* In2BiS4 in Imma, +1.5% strain applied along the [010] axis: MS-PBEl (remark: doubtful: the average over energy may be far from the value at the Fermi level itself, and can even change the other way) average DOS within approximately ±0.4 eV of the Fermi level 0.251 states/eV per atom
* Cd3BeSe4 in R3m: evGW0@PBEsol calculated smallest direct gap 1.707 eV
* 9R-ZnS in R3m: Stillinger-Weber (force field) cell volume per atom 20 Å³ per atom [expt.: ZnS (16-layer polytype, P63mc): volume = 19.78 Å³/atom (diffraction)]
* MgHfO3 in P4mm: r2SCAN+D3(BJ) formation energy -3.2 eV per atom
* CrAl in Fd-3m, ε_biax = -1.5% in the (110) plane: DFT-PBEsol calculated smallest direct gap 0.571 eV
* ordered Cd0.5Zn0.5GeAs2 in I-4, -0.8% strain applied along the [001] axis: DFT-HSE06 lattice parameter along the a axis 5.849 Å, c-axis lattice parameter 11.20 Å, volumetric mass density 5.397 g/cm3, mean nearest-neighbour distance 2.467 Å, minimum first-shell distance around Cd 2.621 Å, first-shell Cd bond distance (max.) 2.621 Å
* ZrSe in P63/mmc: DFT-r2SCAN θ_D from the mean sound velocity 391.1 K
* InAl4N2P3 in R3m: SevenNet-0 (machine-learned potential) formation energy -0.5 eV per atom
* TiNi2Al in Fm-3m, -1.6% biaxial strain in the (001) plane: DFT-PBEsol cell volume per atom 12 Å³ per atom
* K4Ta3NbO12 in Im-3m, -1% biaxial strain in the (111) plane: DFT-HSE06 lattice parameter along the a axis 7.940 Å, volumetric mass density 6.531 g/cm3, mean nearest-neighbour distance 2.145 Å, minimum first-shell distance around O 1.982 Å, first-shell O bond distance (max.) 1.988 Å, relative change in the (111) interplanar spacing 0.788 %
* FeNi2Au in R-3m, ε_biax = -1.5% in the (0001) plane: EAM (force field) E_strained − E_unstrained 4.214 meV per atom, avg. in-plane stress (+ = tension) -3.643 GPa
* SrMg2InGe in I4mm: BEEF-vdW formation energy -0.4 eV per atom